Computed values

Crystal & Space group & System & experimental value & Method & Remark & Result \\
\hline
chalcopyrite AgGaSe2 & I-42d & - & C33 = 70.7 GPa (inelastic neutron scattering), C44 = 21.2 GPa (inelastic neutron scattering), C66 = 24.7 GPa (inelastic neutron scattering) & MS2 & - & elastic stiffness coefficient c33 67.4 GPa; elastic stiffness coefficient c44 17.3 GPa; elastic stiffness coefficient c66 27.2 GPa \\
inverse spinel cobalt gallate & Imma & lattice parameters and atomic positions from r2SCAN+U & CoGa2O4 (spinel, Fd-3m): band gap = 3.55 eV & r²SCAN0 & - & theoretical E_g 3.84 eV \\
hexagonal LaBr3 & P63/m & - & volume = 30.98 Å³/atom (diffraction) & AM05 & - & mean atomic volume 31.0 Å3/atom \\
orthorhombic silicon monophosphide & - & structure from r2SCAN with the rVV10 vdW correction & band gap = 1.71 eV & TASK & - & theoretical minimum direct band gap 1.95 eV \\
MnNi & P4/mmm & - & volume = 11.89 Å³/atom (diffraction) & LAK & - & mean atomic volume 13.2 Å3/atom \\
CaC2-type lutetium dicarbide & - & - & - & BEEF-vdW & - & mean atomic volume 13.1 Å3/atom \\
KAg2PS4 & I-42m & - & volume = 22.56 Å³/atom (diffraction) & revTPSS & - & mean atomic volume 22.6 Å3/atom \\
cubic Laves phase GdAl2 & - & - & saturation moment per atom = 2.37 μB & HSEsol & - & magnetic moment 2.46 Bohr magnetons per atom \\
thallium gallium ditelluride & I4/mcm & - & a = 8.43, c = 6.858 Å (TlSe type, 298 K, X-ray powder diffraction) & RPBE & - & cell length a 8.923 angstrom; cell length c 7.062 angstrom \\
caesium triborate & P212121 & - & optical gap = 7.42 eV (absorption edge) & LAK & - & theoretical minimum direct band gap 5.93 eV \\
Na2Ta4O11 & R-3c & - & a = 6.209, c = 36.619 Å (natrotantite) & PBE0 & - & cell length a 6.205 angstrom; cell length c 36.666 angstrom \\
alpha-ZrPt & - & - & - & PBEsol & - & cell length a 3.396 angstrom; unit cell dimension b 10.304 angstrom; cell length c 4.273 angstrom \\
half-Heusler titanium cobalt antimonide & - & - & - & vdW-DF-cx & - & magnetic moment 0.00 Bohr magnetons per atom \\
Mg10Si3O14(OH)4 & Pnn2 & - & volume = 8.94 Å³/atom (diffraction) & revTPSS & - & mean atomic volume 9.0 Å3/atom \\
Sr2CuO2Br2 & I4/mmm & on the r2SCAN+rVV10 structure & - & r²SCAN+rVV10 with independent particles and HSE06's gap, where absorption reaches 1 per μm & by direct transitions alone, 0.68 eV above the indirect gap & theoretical E_g,opt 3.37 eV \\
CaTa4O11 & P6322 & - & band gap = 4.5 eV (optical transmission) & PBE0 & - & theoretical minimum direct band gap 5.99 eV \\
half-Heusler MnNiSb & F-43m & - & saturation moment per atom = 1.3 μB (C1b) & PBE+U & - & magnetic moment 1.47 Bohr magnetons per atom \\
HoIr & Pm-3m & - & - & AM05 & 4f moments left out & magnetic moment 0.00 Bohr magnetons per atom \\
alpha-tungsten silicide & - & - & a = 3.218, c = 7.9 Å (tetragonal) & revTPSS & - & cell length a 3.194 angstrom; cell length c 7.813 angstrom \\
BiCu3O2(SeO3)2Cl & Pmmn & - & - & HSEsol & - & magnetic moment 0.20 Bohr magnetons per atom \\
Tl2CdSnSe4 & I-42m & - & band gap = 1.39 eV (optical) & HSEsol & - & theoretical E_g 0.96 eV \\
rock-salt LiBr & Fm-3m & - & zone-centre TO phonon = 170.9 cm⁻¹ (300 K) & HSE06+D3 & - & TO phonon frequency at Γ 194 cm^-1 \\
dimagnesium silicide & Fm-3m & - & volume = 21.22 Å³/atom (diffraction) & r²SCAN+D3 & - & mean atomic volume 20.8 Å3/atom \\
CaZn2 & Imma & - & - & r²SCAN & - & bulk modulus K 51 GPa \\